Simulation summary

crystal & space group & system & theory & remark & spin moment per V atom [Bohr magnetons] & measured \\
\hline
BaO11V6 & P63/mmc & - & revPBE & - & 1.34 & - \\
cubic vanadium nitride & - & - & vdW-DF2 & - & 0.78 & - \\
α-IrV & Cmmm & - & HSE & - & 0.81 & - \\
A15 SnV3 & - & - & GGA-PBEsol & - & 0.00 & - \\
KV4O10 & Cmcm & - & GGA-PBEsol & - & 0.00 & - \\
corundum-type vanadium sesquioxide & - & - & vdW-DF3-opt2 & - & 0.83 & ordered moment 1.2 μB (for V) \\
VOCl & Pmmn & - & revTPSS & it relaxed far from the starting structure & 1.43 & ordered moment 1.3 μB (for V, roughly, at 2 K, by neutron diffraction, on a powder) \\
NaV2O4 & C2/c & - & PBE+D3 & - & 0.96 & - \\
LaVI5O16 & P21/c & - & PBE0 & - & 0.71 & - \\
L21 GeRu2V & - & - & HSEsol & - & 1.07 & - \\
lacunar spinel AlS8V4 & F-43m & on the r2SCAN structure & PBEsol with its own U and V & - & 1.78 & - \\
V5Ge3 & I4/mcm & - & r²SCAN & - & 1.06 & - \\
calcite-type vanadium borate & - & - & MS2 & - & 1.58 & - \\
A15 trivanadium silicide & Pm-3n & - & GGA-PBEsol & - & 0.00 & - \\
rock-salt vanadium monoxide & - & - & HSE & - & 2.16 & - \\
VMoO5 & P4/n & - & PBE0 & - & 0.66 & ordered moment 0.41 μB (for V, 2 K, neutron powder diffraction) \\
C40 vanadium disilicide & - & - & r²SCAN & - & 0.00 & - \\
Magnéli phase O9V5 & - & - & r²SCAN & - & 1.29 & - \\
Rh2SnV & I4/mmm & - & r²SCAN & - & 1.69 & - \\
A15 V3Ge & Pm-3n & - & r2SCAN+D4 & - & 0.12 & - \\
VAu2 & Cmcm & - & optB88-vdW & - & 1.98 & - \\
D8m pentavanadium trisilicide & - & - & BLYP & - & 0.00 & - \\
1T-VSe2 & P-3m1 & - & RPBE & - & 0.95 & - \\
MgCu2-type V2Zr & - & - & HSEsol & - & 1.69 & - \\